First-principles data

formula; space group; case; theory; remark; result; experimental value
orthorhombic K2PtS2; Immm; -; PET-OMat-S (machine-learned potential); -; mean atomic volume 25.0 Å³/atom; volume 23.82 Å³/atom (diffraction)
orthorhombic TiNbGaAl; Pmmm; -1% biaxial strain in the (100) plane; PET-OMat-S (machine-learned potential); -; mean atomic volume 16.1 Å³/atom; -
rhombohedral MnRh2In; R-3m; -; AM05+SOC; -; "density of states within about 0.4 eV of the Fermi energy 0.560 states/eV per atom; maximum spin magnetic moment on a single atom 3.709 μ_B; maximum on-site orbital magnetic moment (absolute value) 0.029 μ_B"; -
FeNiPt8; P2/m; -; r²SCAN; -; mean atomic volume 14.7 Å³/atom; -
monoclinic Pb4Cd2S3Se3; C2/m; +1.5% uniaxial strain along [010]; LDA; -; mean atomic volume 24.3 Å³/atom; -
monoclinic Ba2SrPbPt2O6; Cm; -0.8% biaxial strain in the (010) plane; GGA-PBEsol; doubtful; calculated direct band gap 0.968 eV; -
Cs4KH5; R-3m; -; GGA-PBEsol; without LO-TO splitting; highest Γ-point phonon frequency 725 1/cm; -
monoclinic La2Ge2S3OCl2; Pm; -; GGA-PBEsol; -; lowest zone-center optical phonon frequency (negative if imaginary) 36.29 1/cm; -
tetragonal Cd5S4Te; I-4m2; -; DSH; -; calculated electronic band gap 1.66 eV; CdS0.8Te0.2 (alloy): optical gap 2.0 eV (film, direct allowed transition, Tauc plot)
tetragonal LaRhSn3; I4mm; -; PET-OMAD-S (machine-learned potential); -; bulk modulus K 81 GPa; -
monoclinic Au2HgSiS3Se; Cm; -; GGA-PBEsol; "doubtful: it relaxed to a cell whose proportions differ from the given one's by over 8%; without LO-TO splitting"; highest Γ-point phonon frequency 491 1/cm; -
tetragonal KTiF2BrCl; I4/mmm; -; GGA-PBEsol; -; calculated electronic band gap 0.00 eV; -
tetragonal V2Se; P4/nmm; -; optB88-vdW; -; density of states within about 0.4 eV of the Fermi energy 0.807 states/eV per atom; -
monoclinic NaBaAgSnTe2S2; C2; -; TASK; -; hole effective mass (harmonic mean over directions) 1.137 m0; -
monoclinic La3YSb2Se2; Pm; -; GGA-PBEsol; -; "polycrystalline longitudinal sound velocity 4.239 km s⁻¹; transverse acoustic velocity vT in polycrystalline form 2.367 km s⁻¹; ΘD (elastic) 254.7 K"; -
hexagonal Ti2S; P63/mmc; -; r²SCAN+SOC; -; mean atomic volume 16.1 Å³/atom; Ti2S (Pnnm): volume 14.72 Å³/atom (diffraction)
MnCo2Al; Fm-3m; -; LDA; without LO-TO splitting; highest Γ-point phonon frequency 366 1/cm; -
tetragonal Fe4HfSi3; P4/mmm; -2% biaxial strain in the (001) plane; HSE; -; mean atomic volume 10.9 Å³/atom; -
monoclinic YSc2GaN4; Pm; -; HSE; -; mean distance between the scandium site and the 4 closest atoms 2.132 Å; -
La5YAu4Cd2; I4mm; on the lattice of La5YAu4Zn2; OFR2; -; density of states within about 0.4 eV of the Fermi energy 0.898 states/eV per atom; -
CoPdSn4; P4/mmm; -; r²SCAN; -; formation energy per atom -0.15 eV/atom; -
MgCd2O3; P-3m1; -1.5% biaxial strain in the (0001) plane; PET-OMat-S (machine-learned potential); -; "energy difference ΔE with respect to the unstrained lattice 4.136 meV/atom; average in-plane stress (σxx + σyy)/2 (tensile > 0) -3.685 GPa"; -
triclinic LiSe3S5; P1; -; BEEF-vdW; doubtful: this method may have relaxed the cell to another structure than the given one; mean atomic volume 25.1 Å³/atom; -
rhombohedral GaAl2B2Sb5; R3m; -; PET-MAD-S 1.6 (machine-learned potential); -; "lowest zone-center optical phonon frequency (negative if imaginary) 39.88 1/cm; directionally averaged lattice thermal conductivity κL at 300 K 20.79 W/(m K); lattice thermal conductivity perpendicular to the c axis at 300 K 24.07 W/(m K); mean κ_lat of the monoisotopic crystal at T = 300 K 21.56 W/(m K)"; -